Computed values

chalcopyrite zinc germanium diarsenide (-1% uniaxial strain along [001]) was studied in CHGNet 0.3.0 (machine-learned potential), where its cell volume per atom equals 23.8 A^3/atom. In the lab, unstrained ZnGeAs2 (I-42d) shows a volume of 22.40 Å³/atom (diffraction).
tetragonal BaHfO6Sc2 [P4/mmm] was studied in PET-OMat-S (machine-learned potential), where its cell volume per atom equals 13.2 A^3/atom.
Within PET-MAD-S 1.6 (machine-learned potential), PtNi3Ga4 [R3] (+1% biaxial strain in the (0001) plane) is found to have a cell volume per atom of 13.2 A^3/atom.
trigonal zirconium(IV) silicate [P321] was studied in MACE-MPA-0 (machine-learned potential), where its cell volume per atom equals 20.8 A^3/atom. In the lab, ZrSiO4 (I41/amd) shows a volume of 10.99 Å³/atom (diffraction).
hawleyite (cadmium monosulfide) (-0.75% uniaxial strain along [111]) was studied in revPBE+D3, where its cell volume per atom equals 24.6 A^3/atom. Experimentally, unstrained CdS (F-43m) has a volume of 24.81 Å³/atom (diffraction).
Within GFN1-xTB (tight binding), orthorhombic Ge7Si [Pmm2] (+2% biaxial strain in the (100) plane) is found to have a cell volume per atom of 24.7 A^3/atom.
rorisite (CaFCl) [P4/nmm] was studied in PET-OMat-S (machine-learned potential), where its cell volume per atom equals 17.7 A^3/atom. In the lab, it shows a volume of 17.23 Å³/atom (diffraction).
Within GFN1-xTB (tight binding), GeSi2 [C2/m] (-1.5% biaxial strain in the (001) plane) is found to have a cell volume per atom of 22.2 A^3/atom.
orthorhombic CoW2 [Fmmm] was studied in optB86b-vdW, where its cell volume per atom equals 14.0 A^3/atom.
Within GGA-PBEsol, tetragonal Hg3SeTe2 [I-4m2] is found to have a cell volume per atom of 32.7 A^3/atom.
Within PBE+D3(BJ), TaMoS3Se [P3m1] is found to have a cell volume per atom of 18.7 A^3/atom.
monoclinic CoGeNiSi [P21] was studied in GGA-PBEsol, where its cell volume per atom equals 11.5 A^3/atom.
Within GGA-PBEsol, trigonal As2Ga3N [P3m1] is found to have a cell volume per atom of 18.8 A^3/atom.
Bi [P63/mmc] was studied in DFT-LDA, where its cell volume per atom equals 30.4 A^3/atom. Experiment gives Bi (R-3m) a volume of 34.99 Å³/atom (4 K, diffraction).
Within GGA-PBEsol, Ti3Ir3GeSi2 [P-6] is found to have a cell volume per atom of 14.5 A^3/atom.
cubic yttrium hexaboride [Pm-3m] was studied in WC, where its cell volume per atom equals 9.7 A^3/atom.